{"compound": "Al4NPAs2", "space_group": "Cm", "method": "r²SCAN+rVV10", "theoretical minimum direct band gap [eV]": 0.379}
{"compound": "Ga2AlAs3", "space_group": "P-4m2", "system": "+1.5% biaxial strain in the (110) plane", "method": "r²SCAN0", "theoretical minimum direct band gap [eV]": 2.391}
{"compound": "cubic double perovskite NbYBa₂O₆", "method": "DFT (PBEsol)", "theoretical minimum direct band gap [eV]": 2.986, "observed": "band gap 3.8 eV (powder, diffuse reflectance)"}
{"compound": "cubic ordered Sn₀.₂₅Si₀.₇₅C", "space_group": "P4̄3m", "system": "-1.2% uniaxial deformation along [111]", "method": "GW (G₀W₀@PBE)", "theoretical minimum direct band gap [eV]": 2.439}
{"compound": "14H-SiC", "space_group": "P3m1", "system": "+3% biaxial strain in the (10-10) plane, other dimensions held", "method": "revPBE", "theoretical minimum direct band gap [eV]": 2.853, "observed": "unstrained SiC (3C, F-43m): smallest direct gap 6.0 eV (298 K)"}
{"compound": "ordered BiSbSe₀.₅Te₂.₅", "system": "freestanding sheet", "method": "PW91", "theoretical minimum direct band gap [eV]": 1.073}
{"compound": "orthorhombic InB₇N₈", "space_group": "Cmm2", "system": "pressurized to 2 GPa", "method": "r²SCAN+rVV10", "theoretical minimum direct band gap [eV]": 3.037}
{"compound": "triclinic HfGeSi₂N₄O₂", "space_group": "P1", "method": "hybrid DFT (HSE06)", "theoretical minimum direct band gap [eV]": 4.951}